Tm2Cu2O5 (Pna21): calculated and measured properties

Volume: calculated: r2SCAN+U 12.53 Å³/atom; DFT (r2SCAN) 12.52 Å³/atom | lab: 12.75 Å³/atom (diffraction)